Calculated properties

At the MEAM (force field) level, MnFeNi (P3m1) shows a Hill shear modulus of 55.29 GPa, an aggregate Young's modulus Y (VRH) of 149.1 GPa, a C11 of 262.3 GPa, a C12 of 126.8 GPa, a C13 of 109.4 GPa and a C33 of 264.0 GPa. When MnFeNi (alloy, Fm-3m) is measured, the shear modulus is 76.1 GPa (293 K).